Pb3NSb (Pm-3m, no. 221) by DFT-r2SCAN (remark: without LO-TO splitting) => highest zone-center phonon frequency 74 cm-1
zinc-blende SiGe (F-43m), -0.75% biaxial strain in the (001) plane by Tersoff (force field) (remark: without LO-TO splitting) => highest zone-center phonon frequency 454 cm-1; vs experiment: Si0.5Ge0.5 (diamond-type random alloy, Fd-3m): highest zone-centre phonon 490 cm⁻¹ (film, 300 K, Raman scattering)
zinc blende GaP by PW91 (remark: without LO-TO splitting) => highest zone-center phonon frequency 353 cm-1; vs experiment: highest zone-centre phonon 367 cm⁻¹ (zinc blende, Raman spectroscopy)
ZrCrMo4N6 (P3m1, no. 156) by PET-OMat-S (machine-learned potential) (remark: without LO-TO splitting) => highest zone-center phonon frequency 580 cm-1
low quartz (SiO2), (0001)-plane biaxial strain: -1% by BKS (force field) (remark: without LO-TO splitting) => highest zone-center phonon frequency 1229 cm-1; vs experiment: unstrained SiO2 (P3221): highest zone-centre phonon 1157 cm⁻¹ (1.5 K, infrared reflectivity fit)
YScN2 (P4/mmm, no. 123) by DFT-r2SCAN (remark: without LO-TO splitting) => highest zone-center phonon frequency 535 cm-1
wurtzite BN, (0001)-plane biaxial strain: +2.4% by DFT-PBE (remark: without LO-TO splitting) => highest zone-center phonon frequency 1083 cm-1; vs experiment: unstrained BN (hexagonal layered (h-BN), P63/mmc): highest zone-centre phonon 1365 cm⁻¹ (powder, Raman spectroscopy)
PbCdSSe (R3m), at 1 GPa by PET-OMat-S (machine-learned potential) (remark: without LO-TO splitting) => highest zone-center phonon frequency 204 cm-1